Simulation summary

| crystal | space group | system | theory | result | observed |
|---|---|---|---|---|---|
| delta′-NbN | No. 194 | - | DFT (PBE) | cell parameter a 2.982 angstrom; c 5.566 angstrom; mass density 8.282 g/cm^3; ⟨d_NN⟩ 2.214 angstrom; smallest separation between any niobium atom and another atom 2.214 angstrom | a = 2.968, c = 5.548 Å (hexagonal); NbN (fcc, Fm-3m): density = 8.4 g/cm³ (298 K) |
| Ta2NbN3 | No. 44 | - | DFT (PBEsol) | cell parameter a 2.929 angstrom; unit-cell parameter b 17.21 angstrom; c 5.072 angstrom; mass density 12.91 g/cm^3; ⟨d_NN⟩ 2.213 angstrom; shortest N–neighbor distance in the first coordination shell 2.207 angstrom | - |
| Sc5InN6 | Cmmm | -0.75% biaxial strain in the (100) plane | DFT (PBE) | cell parameter a 4.574 angstrom; unit-cell parameter b 13.57 angstrom; c 4.517 angstrom; mass density 5.019 g/cm^3; ⟨d_NN⟩ 2.229 angstrom; shortest In–neighbor distance in the first coordination shell 2.258 angstrom | - |
| HfNbZrTiO8 | No. 82 | biaxially strained by +2.4% in the (001) plane | DFT (PBE) | cell parameter a 5.160 angstrom; c 10.35 angstrom; mass density 6.491 g/cm^3; ⟨d_NN⟩ 1.977 angstrom; shortest O–neighbor distance in the first coordination shell 1.933 angstrom; longest O–neighbour distance in the first coordination sphere 2.277 angstrom | - |
| In3GaAs4 | No. 8 | - | DFT (PBEsol) | cell parameter a 14.03 angstrom; unit-cell parameter b 4.227 angstrom; c 7.334 angstrom; mass density 5.537 g/cm^3; ⟨d_NN⟩ 2.544 angstrom; angle between the a and c axes of the conventional cell 99.97 deg | - |
| W2Re2Se7Te | No. 6 | uniaxial [100] strain of -1.5% | PBE+D3(BJ) | cell parameter a 5.727 angstrom; unit-cell parameter b 3.252 angstrom; c 13.02 angstrom; mass density 9.728 g/cm^3; ⟨d_NN⟩ 2.537 angstrom; shortest Se–neighbor distance in the first coordination shell 2.481 angstrom | - |
| W6Cr7 | No. 166 | biaxially strained by -1.5% in the (0001) plane | DFT (PBE) | cell parameter a 4.749 angstrom; c 26.99 angstrom; mass density 13.87 g/cm^3; ⟨d_NN⟩ 2.518 angstrom; shortest Cr–neighbor distance in the first coordination shell 2.356 angstrom; longest Cr–neighbour distance in the first coordination sphere 2.858 angstrom | - |
| LiCuBr2 | No. 115 | biaxially strained by +1.5% in the (001) plane | PBE+D3(BJ) | cell parameter a 4.189 angstrom; c 4.999 angstrom; mass density 4.359 g/cm^3; ⟨d_NN⟩ 2.490 angstrom; shortest Li–neighbor distance in the first coordination shell 2.490 angstrom; longest Li–neighbour distance in the first coordination sphere 2.490 angstrom | - |
| MgCdS2 | No. 156 | - | DFT (PBEsol) | cell parameter a 4.076 angstrom; c 6.578 angstrom; mass density 3.523 g/cm^3; ⟨d_NN⟩ 2.469 angstrom; shortest Cd–neighbor distance in the first coordination shell 2.514 angstrom; longest Cd–neighbour distance in the first coordination sphere 2.527 angstrom | - |
| Ga4TeSe2S | No. 160 | biaxially strained by -2.4% in the (0001) plane | PBE+D3(BJ) | cell parameter a 3.722 angstrom; c 48.39 angstrom; mass density 5.120 g/cm^3; ⟨d_NN⟩ 2.450 angstrom; shortest Ga–neighbor distance in the first coordination shell 2.384 angstrom; longest Ga–neighbour distance in the first coordination sphere 2.589 angstrom | - |
| AgCu7O4 | No. 10 | biaxially strained by +0.75% in the (010) plane | DFT (PBEsol) | cell parameter a 4.326 angstrom; unit-cell parameter b 5.655 angstrom; c 6.536 angstrom; mass density 6.489 g/cm^3; ⟨d_NN⟩ 1.859 angstrom; shortest Cu–neighbor distance in the first coordination shell 1.827 angstrom | - |
| Zn7S6Se | Imm2 | -1.5% biaxial strain in the (001) plane | r2SCAN meta-GGA | cell parameter a 3.778 angstrom; unit-cell parameter b 26.48 angstrom; c 5.518 angstrom; mass density 4.385 g/cm^3; ⟨d_NN⟩ 2.330 angstrom; shortest Zn–neighbor distance in the first coordination shell 2.318 angstrom | - |
| BaAl2B2O7 | No. 155 | - | DFT (PBEsol) | cell parameter a 5.017 angstrom; c 24.50 angstrom; mass density 3.030 g/cm^3; ⟨d_NN⟩ 1.565 angstrom; shortest O–neighbor distance in the first coordination shell 1.376 angstrom; longest O–neighbour distance in the first coordination sphere 1.685 angstrom | a = 5.001, c = 24.378 Å |
| Ba3ZrTi2O9 | No. 25 | uniaxial [001] strain of +2% | r2SCAN meta-GGA | cell parameter a 4.063 angstrom; unit-cell parameter b 12.04 angstrom; c 4.242 angstrom; mass density 5.944 g/cm^3; ⟨d_NN⟩ 2.122 angstrom; shortest O–neighbor distance in the first coordination shell 1.817 angstrom | - |
| Ba4RuCrO8 | No. 123 | - | PBE+U | cell parameter a 4.013 angstrom; c 13.46 angstrom | - |
| Fe6Co5Ni | No. 65 | biaxially strained by +0.5% in the (001) plane | r2SCAN meta-GGA | cell parameter a 4.039 angstrom; unit-cell parameter b 12.11 angstrom; c 5.636 angstrom; mass density 8.291 g/cm^3; ⟨d_NN⟩ 2.454 angstrom; shortest Co–neighbor distance in the first coordination shell 2.451 angstrom | - |